Calculated properties

compound; space group; system; theory; remark; result; observed
V5B2Si; I4/mcm; -2% uniaxial strain along [001]; DFT (PBEsol); -; volume 10.8 Å³ per atom; unstrained V5B2Si (I4/mcm): volume = 11.38 Å³/atom (diffraction)
γ-Sn₃N₄; -; -; DFT (PBE); -; calculated band gap 0.51 eV; band gap = 1.6 eV (γ, spinel, direct, approximate)
GaKO2; P63/mmc; -; SCAN; doubtful: it includes the strain energy of another functional's geometry; energy of formation -1.60 eV per atom; -
Ge₂SbAuTe₅; P3m1, No. 156; under biaxial strain of -2% in the (0001) plane; PET-OMat-S (machine-learned potential); -; volume 27.7 Å³ per atom; -